crystal & space group & case & theory & remark & result & lab value \\
\hline
hcp Au & P6$_{3}$/mmc & nickel on a lattice site (Ni$_{Au}$), 1 of 36 replaced & PBEsol & - & unit-cell edge length a 2.851 angstrom; c-axis length 4.871 angstrom; average distance from the dopant site to its 12 nearest neighbors 2.844 angstrom; per-atom volume change ΔV/V$_{0}$ -0.992 % & - \\
CaZrBi2 & R-3m & (11-20) surface, 4.3 Å film & PBE & - & surface formation energy 0.57 J m-2 & - \\
SrSnO$_{3}$ & Imma & - & PBE & - & average volume per atom 14.1 Å³ per atom & SrSnO3 (Pnma): volume 13.13 Å³/atom (diffraction) \\
ordered Sn$_{0.5}$Ge$_{0.5}$Te & - & nanosheet & r²SCAN & doubtful & valence band maximum below the vacuum level 3.92 eV & - \\
SbTe$_{2}$ & P$\bar{3}$m1 & neutral tellurium antisite on the antimony site (Te$_{Sb}$), calculated in a cell of 27 atoms & PBEsol & - & mean density of states in a window of roughly ±0.4 eV centred on E$_{F}$ 0.520 states/eV per atom & - \\
Si$_{3}$CGe$_{2}$ & P3m1 & neutral carbon antisite on the germanium site (C$_{Ge}$) (site 1 of 2), 24-atom cell, chemical potentials of the pure elements & r²SCAN & doubtful: it includes the strain energy of another functional's geometry & formation enthalpy 0.17 eV & - \\
ordered Ta$_{0.5}$Nb$_{0.5}$S$_{2}$ & P2/m & - & r²SCAN & doubtful: it includes the strain energy of another functional's geometry & ΔE$_{mix}$ vs. P$\bar{3}$m1 TaS$_{2}$ and P$\bar{3}$m1 NbS$_{2}$ -3.569 meV per atom & - \\
CoNiGeSi & Pmn21 & (010) surface, 5.3 Å film & r²SCAN & - & vacuum work function 4.82 eV & - \\